Simulation summary

MgWS4 (P2/c), -1.5% biaxial strain in the (100) plane by r²SCAN => lowest zone-center optical phonon frequency (negative if imaginary) 39.31 cm^-1
TaAuAl (#194) by SevenNet-l3i5 (machine-learned potential) => bulk modulus B_0 185 GPa
InB3Sb4 (Cm) by r2SCAN+D4+SOC => electronic DOS in a window of about ±0.2 eV centered on the Fermi energy 0.076 states/eV per atom
CsAuZnTe₂ (#67) by MACE-MPA-0 (machine-learned potential) (remark: without LO-TO splitting) => maximum zone-center phonon frequency (no LO-TO splitting) 192 cm^-1
In3AlP3Sb (R3m) by PET-OMAD-S (machine-learned potential) => bulk modulus B_0 61 GPa
Ba₃MoO₆ (#12), +2% biaxial (010) strain at constant perpendicular cell length by r²SCAN => static dielectric constant 46.0
Cu3Au-type VIr₃ by optB88-vdW => electronic DOS in a window of about ±0.4 eV centered on the Fermi energy 0.676 states/eV per atom
AgPt (#129), in the RuPt lattice by HSE12 => electronic DOS in a window of about ±0.2 eV centered on the Fermi energy 0.323 states/eV per atom, mean Fermi speed 10.15 10⁵ m/s
SrLi₂S₂ (#164) by rev-vdW-DF2 => θ_D from the mean sound velocity 420.2 K
HfTaN₂ (#141) by AM05 => calculated band gap 0.00 eV
rutile molybdenum dioxide (#136) by HSE06 => cell volume per atom 11.3 Å³/atom; vs observed: volume = 11.02 Å³/atom (diffraction)
GaIn3Sb3As (Pmm2) by PET-MAD-S 1.6 (machine-learned potential) => θ_D from the mean sound velocity 215.3 K
Y₃IrZn₂ (#123) by MACE-MPA-0 (machine-learned potential) => lowest zone-center optical phonon frequency (negative if imaginary) 67.71 cm^-1
LiAg4F5 (I4/m) by r²SCAN => average electron effective mass 0.66 mₑ
ZrPtS₂Te₂ (#156) by rVV10 => bulk modulus B_0 34 GPa
HgGa₄Bi₄Te (#160), in the HgGa₄Sb₄Te lattice by HSE06 => calculated band gap 0.00 eV
CaFeMnGe₂ (#119) by r²SCAN => lowest zone-center optical phonon frequency (negative if imaginary) 98.11 cm^-1
V₅Ga (#65) by PBEsol => electronic DOS in a window of about ±0.2 eV centered on the Fermi energy 1.002 states/eV per atom, Hill shear modulus 60.99 GPa, Young's modulus (Voigt–Reuss–Hill average) 164.9 GPa, Hill-averaged Poisson ratio 0.352, polycrystalline P-wave velocity 6.240 km s⁻¹, polycrystalline transverse sound velocity 2.984 km s⁻¹
Cd₃MgS₃Se (#160) by PBEsol => harmonic average of the effective mass of holes over crystal directions 0.368 mₑ, Hill shear modulus 16.89 GPa, Young's modulus (Voigt–Reuss–Hill average) 46.16 GPa, stiffness matrix element C11 85.49 GPa, stiffness matrix element C12 46.12 GPa
Co₂HfGa (#123), ε_biax = -1.5% in the (001) plane by MACE-MPA-0 (machine-learned potential) (remark: without LO-TO splitting) => maximum zone-center phonon frequency (no LO-TO splitting) 191 cm^-1
Ga₂Al₂BP₅ (#160) by PET-OMat-S+D3(BJ) (machine-learned potential) => E_form -0.32 eV atom⁻¹
Zr2TiCu (P4/mmm), +3% biaxial strain in the (100) plane, other dimensions held by HSE06 => electronic DOS in a window of about ±0.2 eV centered on the Fermi energy 0.568 states/eV per atom, mean Fermi speed 3.227 10⁵ m/s, strain energy per atom 24.54 meV/atom, average in-plane normal stress (+ tensile, − compressive) 6.650 GPa
CsAcSe₂ (#194) by r²SCAN => lattice constant a 4.621 angstrom, length of lattice vector c 16.84 angstrom, theoretical density 5.522 g/cm³, mean nearest-neighbour distance 3.280 angstrom, shortest Cs–neighbor distance in the first coordination shell 3.690 angstrom, maximum first-shell bond length around cesium 3.690 angstrom
CsNaTe (P-6m2) by vdW-DF3-opt1 => bulk modulus B_0 16 GPa
Ba₂AuO₂Br (#166) by r2SCAN+D3(BJ)-ATM => E_form -2.27 eV atom⁻¹
Zr₄CoAg (#123) by PBEsol+DMFT => maximum dynamically screened moment of a d shell in the paramagnetic state 0.648 μB, max. d-shell μ_inst 1.542 μB, quasiparticle mass enhancement 1.578
Zr₃CuPd₂Al₃ (#189) by PBEsol => electronic DOS in a window of about ±0.2 eV centered on the Fermi energy 0.536 states/eV per atom, Hill shear modulus 49.45 GPa, Young's modulus (Voigt–Reuss–Hill average) 132.9 GPa, stiffness matrix element C11 222.8 GPa, stiffness matrix element C12 78.09 GPa, stiffness matrix element C13 134.2 GPa
fergusonite lanthanum niobate by r²SCAN (remark: doubtful) => cell volume per atom 14.1 Å³/atom; vs observed: volume = 13.85 Å³/atom (diffraction)
Ti₂TaC₂ (#15) by MACE-MPA-0 (machine-learned potential) (remark: without LO-TO splitting) => maximum zone-center phonon frequency (no LO-TO splitting) 628 cm^-1
CaBeF₄ (calcium fluoroberyllate) (#88) by HSE06 => calculated band gap 10.48 eV
YAgSe₂ (#12) by PBEsol => polycrystalline transverse sound velocity 1.833 km s⁻¹, θ_D from the mean sound velocity 209.4 K
CsLi₂VO₄ (#121) by r²SCAN => E_form -2.33 eV atom⁻¹